## Mn3N2 (space group I4/mmm, #139), under uniaxial strain of +3% in the [001] direction
GGA-PBEsol results
remark: not the ground state
DOS near EF (about ±0.2 eV): 0.656 states/eV per atom
spin polarisation near the Fermi level: -47.37 %
largest atomic spin magnetic moment: 2.809 Bohr magnetons
axial stress under uniaxial loading (tensile positive): 10.12 GPa
observed: unstrained Mn3N2 (I4/mmm): ordered moment 3.4 μB (for Mn, 11 K, neutron powder diffraction)

## OsRbCsCl4Br2 (space group I-4m2, #119)
LDA results
DOS near EF (about ±0.2 eV): 0.644 states/eV per atom
spin polarisation near the Fermi level: -95.60 %
largest atomic spin magnetic moment: 1.391 Bohr magnetons

## Al3Ni3RuTi (space group Amm2, #38)
OFR2 results
DOS near EF (about ±0.2 eV): 0.622 states/eV per atom

## Mo3W2Al4 (space group P-3m1, #164)
SOGGA results
DOS near EF (about ±0.2 eV): 0.890 states/eV per atom

## Hg3Ni (space group Pm-3m, #221)
GGA-PBEsol results
DOS near EF (about ±0.2 eV): 0.506 states/eV per atom
average vF: 6.971 10⁵ m/s
VRH shear modulus G: 13.95 GPa
Hill-averaged Young's modulus: 39.97 GPa
C11: 115.3 GPa
C12: 91.67 GPa

## WMoBa2O6 (space group Fm-3m, #225)
r²SCAN+SOC results
DOS near EF (about ±0.2 eV): 0.164 states/eV per atom
largest atomic spin magnetic moment: 1.931 Bohr magnetons
max. abs. orbital moment on a single atom: 0.070 Bohr magnetons

## CuPdZr2 (space group P4/mmm, #123)
LDA results
DOS near EF (about ±0.2 eV): 1.107 states/eV per atom
average vF: 3.212 10⁵ m/s

## AuNi2La2 (space group Cmmm, #65), (001) biaxial strain, ε = -0.8%
vdW-DF-C09 results
DOS near EF (about ±0.2 eV): 0.802 states/eV per atom